At the r2SCAN level, trigonal BaSi2 (space group P-3m1) shows a volume of 25.5 Å³/atom. As measured, it has a volume of 25.20 Å³/atom (diffraction).

According to HSE06, LaIr$_3$Pt$_2$ (space group P6/mmm, No. 191) has a density of states within about 0.2 eV of the Fermi level of 0.547 states/eV per atom.

At the MACE-MPA-0 (machine-learned potential) level, LaSc$_2$NO$_2$ (space group P$\bar{3}$m1, No. 164) shows a bulk modulus of 169 GPa.

At the r2SCAN level, CsClF$_2$ (space group R$\bar{3}$m, No. 166) shows a mean electron effective mass of 1.64 m_e.

According to PBEsol, K4ZnSb2 (space group R-3m) has a volume of 41.7 Å³/atom.

According to TASK, NaAgTl2S2Se2 (space group C2) has a hole mass (harmonic mean over directions) of 0.500 m_e.

According to PBEsol, TaNb$_3$As$_4$ (space group C2, No. 5) has a shear modulus (Hill average) of 99.01 GPa, a Young's modulus (Hill average) of 251.1 GPa, a highest zone-centre vibration of the computed cell of 298.8 cm⁻¹, an energy of mixing from TaAs and NbAs in the I41md structure of -1.445 meV/atom, a Poisson's ratio (Hill average) of 0.268 and a longitudinal speed of sound in a polycrystal of 5.826 km/s.

At the PBEsol level, Mg4Cd2TeSe5 (space group P1) (+1% uniaxial strain along [001]) shows a static dielectric constant of 8.5.

According to PBEsol, AlNiCu$_2$ (space group Pmm2, No. 25) (at the lattice parameters of IrNiCu$_2$) has a phonon-limited resistivity at 300 K of 6.5 μΩ cm.

According to r2SCAN, AgGaGeO$_4$ (space group I$\bar{4}$, No. 82) has a density of 5.056 g/cm³, a mean distance to the nearest neighbour of 1.855 Å, a lattice constant a of 5.148 Å, a lattice constant c of 7.788 Å and a mean distance from the Ga site to its 4 nearest neighbours of 1.838 Å.

At the HSE06 level, Ca$_3$ZnAl$_3$In$_2$ (space group P$\bar{6}$2m, No. 189) shows a density of states within about 0.2 eV of the Fermi level of 0.310 states/eV per atom.

At the EAM (force field) level, Ti$_5$Mo$_3$ (space group Im$\bar{3}$m, No. 229) shows a lowest optical phonon at the zone centre (negative if imaginary) of 97.36 cm⁻¹.

According to r2SCAN, BaTl2Te4 (space group P4/nbm) has a formation energy of -0.72 eV/atom.

According to HSE06, Ca$_4$CdCuO$_6$ (space group C2/m, No. 12) has a formation energy of -2.15 eV/atom.

At the r²SCAN+D3(BJ) level, α-oxygen (O) (at a pressure of 6 GPa) (remark: without LO-TO splitting) shows a highest zone-center phonon frequency of 1633 cm-1.

At the PBEsol level, WNbCSi (space group Pmm2) shows a lowest optical phonon at the zone centre (negative if imaginary) of 105.2 cm⁻¹.

According to PBEsol, AgZnVS4 (space group I-4) (remark: doubtful: the gap is so narrow that the bands may be inverted) has a mean electron effective mass of 0.42 m_e.

At the PBEsol level, Mn$_6$SiGe$_2$ (space group P$\bar{6}$2m, No. 189) shows a volume of 12.9 Å³/atom.

According to HSE12, ThCr2Si2-type SrCo$_2$Si$_2$ (biaxially strained by +1% in the (001) plane) has a volume of 16.3 Å³/atom.

At the N12 level, PtCo$_4$Pd (space group P2/m, No. 10) (at the lattice parameters of MnCo$_4$Pd) shows a density of states within about 0.2 eV of the Fermi level of 0.884 states/eV per atom, a spin polarisation near the Fermi level of -60.76 % and a largest spin moment on one atom of 1.681 μB.

At the optPBE-vdW level, CuAsTe (space group P$\bar{3}$m1, No. 164) shows a formation energy of 0.01 eV/atom.

At the r²SCAN+D3(BJ) level, CsVOBrCl$_3$ (space group P1, No. 1) (biaxially strained by -1% in the (100) plane) shows a calculated band gap of 1.14 eV.

At the PBEsol level, BeCd$_2$ZnS$_4$ (space group R3m, No. 160) (remark: doubtful) shows a lattice thermal conductivity along the c axis at 300 K of 2.683 W/(m K).

At the r²SCAN+D3(BJ) level, LaGaO$_2$S (space group P4mm, No. 99) shows a formation energy of -2.55 eV/atom.

According to HSEsol, FeCo$_4$Ge$_3$ (space group P4/mmm, No. 123) has a calculated band gap of 0.00 eV.

At the SCAN+rVV10 level, LaOsSi3 (space group I4mm) (-3% biaxial strain in the (001) plane) shows a density of states within about 0.2 eV of the Fermi level of 0.356 states/eV per atom, an energy relative to the unstrained cell of 25.20 meV/atom and a mean in-plane stress, positive in tension of -7.813 GPa.

At the PBEsol level, ScCu$_2$AlO$_4$ (space group P$\bar{3}$m1, No. 164) shows a calculated band gap of 1.90 eV.

According to MACE-MPA-0 (machine-learned potential), HfTiBS (space group P6$_3$mc, No. 186) has a shear modulus (Hill average) of 96.44 GPa, a Young's modulus (Hill average) of 237.4 GPa, an elastic constant C11 of 263.6 GPa, an elastic constant C12 of 82.81 GPa, an elastic constant C13 of 87.35 GPa and an elastic constant C33 of 280.6 GPa.

According to PBEsol, BaSrAuBi (space group F$\bar{4}$3m, No. 216) has a calculated smallest direct gap of 0.726 eV.

According to SCAN, Ru2Ge3 (space group P-4c2) (at 3 GPa) has a calculated band gap of 0.39 eV. In the lab, Ru2Ge3 (tetragonal (high-temperature), P-4c2) at ambient pressure shows a band gap of 0.34 eV (high-temperature phase, from resistivity, resistivity vs temperature).

According to PET-OMat-S (machine-learned potential), TaNbWCu$_3$ (space group Pm, No. 6) has a bulk modulus of 182 GPa.

According to PBEsol, Zr2N2Se (space group P63/mmc) has a calculated band gap of 0.29 eV.